Calculated properties

- VH4O2BrCl [Cm]: DFT (PBEsol) (remark: not the ground state) density 2.841 g/cm^3, average nearest-neighbour interatomic distance 1.389 Å, a-axis length 7.441 Å, cell parameter along the b axis 8.787 Å, c lattice constant 3.689 Å, β angle of the conventional unit cell 101.3 deg
- monoclinic In2Ga2P2SbAs [P2]: HSE06 hybrid DFT density 5.070 g/cm^3, average nearest-neighbour interatomic distance 2.495 Å, a-axis length 5.882 Å, cell parameter along the b axis 5.930 Å, c lattice constant 5.894 Å, β angle of the conventional unit cell 90.25 deg
- monoclinic cadmium phosphide CdP4 [P21/c]: r2SCAN meta-GGA density 3.793 g/cm^3, average nearest-neighbour interatomic distance 2.276 Å, a-axis length 5.289 Å, cell parameter along the b axis 5.176 Å, c lattice constant 7.661 Å, β angle of the conventional unit cell 99.39 deg; vs experimental value: density = 3.9 g/cm³ (monoclinic), a = 5.27, b = 5.19, c = 7.66 Å (X-ray diffraction, on the paper's own axes)
- ZrTiZn10 [C2/m]: r2SCAN meta-GGA density 7.287 g/cm^3, average nearest-neighbour interatomic distance 2.646 Å, a-axis length 7.963 Å, cell parameter along the b axis 8.131 Å, c lattice constant 5.920 Å, β angle of the conventional unit cell 109.5 deg
- monoclinic Na2CdGeSeS3 [Cm]: DFT (PBEsol) density 3.921 g/cm^3, average nearest-neighbour interatomic distance 2.478 Å, a-axis length 6.515 Å, cell parameter along the b axis 10.24 Å, c lattice constant 6.017 Å, β angle of the conventional unit cell 121.0 deg
- rhombohedral sodium lanthanum selenide NaLaSe2 [R-3m]: r2SCAN meta-GGA density 4.644 g/cm^3, average nearest-neighbour interatomic distance 3.039 Å, a-axis length 4.371 Å, c lattice constant 20.74 Å, mean Se-site bond distance (CN = 6) 3.059 Å; vs experimental value: a = 4.35, c = 20.808 Å (powder X-ray diffraction)
- hexagonal LaAlCO [P63mc]: r2SCAN meta-GGA density 5.208 g/cm^3, average nearest-neighbour interatomic distance 2.050 Å, a-axis length 3.653 Å, c lattice constant 10.70 Å, mean La-site bond distance (CN = 6) 2.559 Å
- tetragonal La-Co-Al compound LaCoAl6 [P4/mmm]: r2SCAN meta-GGA density 4.043 g/cm^3, average nearest-neighbour interatomic distance 2.574 Å, a-axis length 4.206 Å, c lattice constant 8.353 Å, mean Co-site bond distance (CN = 8) 2.469 Å
- tetragonal Pd-Pt-Ag-Ga compound Pd3PtAg2Ga2 [I4mm]: r2SCAN meta-GGA density 11.84 g/cm^3, average nearest-neighbour interatomic distance 2.656 Å, a-axis length 4.135 Å, c lattice constant 14.27 Å, mean interatomic distance between platinum and its 13 nearest neighbouring atoms 2.825 Å, mean interatomic distance between palladium and its 13 nearest neighbouring atoms 2.822 Å
- monoclinic calcium yttrium scandium telluride Ca4YScTe6 [C2/m]: r2SCAN meta-GGA density 4.832 g/cm^3, average nearest-neighbour interatomic distance 3.069 Å, a-axis length 7.629 Å, cell parameter along the b axis 13.29 Å, c lattice constant 7.629 Å, β angle of the conventional unit cell 109.7 deg
- Cr4Pd [Fmmm]: DFT (PBEsol) density 8.742 g/cm^3, average nearest-neighbour interatomic distance 2.404 Å, a-axis length 2.884 Å, cell parameter along the b axis 4.108 Å, c lattice constant 20.17 Å, mean Cr-site bond distance (CN = 14) 2.644 Å
- Mg6Tl2N [Fm-3m]: r2SCAN meta-GGA density 5.457 g/cm^3, average nearest-neighbour interatomic distance 2.373 Å, a-axis length 8.846 Å, mean Tl-site bond distance (CN = 12) 3.128 Å
- Y3ScPt4 [P4/mmm]: r2SCAN meta-GGA density 11.20 g/cm^3, average nearest-neighbour interatomic distance 2.946 Å, a-axis length 3.430 Å, c lattice constant 13.77 Å, mean Pt-site bond distance (CN = 14) 3.172 Å
- orthorhombic Ga3AlBSb5 [Imm2]: r2SCAN meta-GGA density 5.316 g/cm^3, average nearest-neighbour interatomic distance 2.570 Å, a-axis length 4.202 Å, cell parameter along the b axis 4.213 Å, c lattice constant 30.19 Å, mean Sb-site bond distance (CN = 4) 2.592 Å
- hexagonal Au-Cd compound AuCd5 [P-62m]: r2SCAN meta-GGA density 10.44 g/cm^3, average nearest-neighbour interatomic distance 2.991 Å, a-axis length 5.375 Å, c lattice constant 4.824 Å, mean Cd-site bond distance (CN = 12) 3.057 Å
- Cs2LiLuCl6 [Fm-3m]: r2SCAN meta-GGA density 3.895 g/cm^3, average nearest-neighbour interatomic distance 2.809 Å, a-axis length 10.40 Å, mean Lu-site bond distance (CN = 6) 2.588 Å; vs experimental value: a = 10.409 Å (elpasolite)